tetragonal CaTiO3 [I4/mcm], +1.5% uniaxial strain along [110], other dimensions held by hybrid DFT (HSE06) → calculated smallest direct gap 3.790 eV, energy relative to the unstrained cell 2.526 meV/atom, uniaxial stress, positive in tension 4.845 GPa [lab value: unstrained CaTiO3 (orthorhombic perovskite, Pnma): smallest direct gap 3.5 eV (Gamma-Gamma, approximate)]
LiAlSiGeO6 [P2], +0.5% biaxial strain in the (010) plane by hybrid DFT (HSE06) → calculated smallest direct gap 6.450 eV, hole mass (harmonic mean over directions) 2.410 m_e, energy relative to the unstrained cell 0.222 meV/atom, mean in-plane stress, positive in tension 0.610 GPa
MgHg3S2Se2 [Fmm2], on the lattice of MgCd3S2Se2 by revPBE0 → calculated smallest direct gap 1.726 eV
LaHBrI [P-3m1, No. 164], lattice parameters set to YHBrI values by rev-vdW-DF2 → calculated smallest direct gap 2.726 eV
CsCl-type magnesium monoxide, at 12 GPa by DD-RSH-CAM → calculated smallest direct gap 7.847 eV [lab value: MgO (Fm-3m) at ambient pressure: band gap 7.8 eV (direct)]
AlIn2GaP3Sb [Pm] by WC → calculated smallest direct gap 0.427 eV
GaB3N2P2, sheet by HSEsol → calculated smallest direct gap 3.093 eV
YTaO4 [P21] by DFT (LDA) → calculated smallest direct gap 3.228 eV [lab value: YTaO4 (C2/c): band gap 5.0 eV (transmittance)]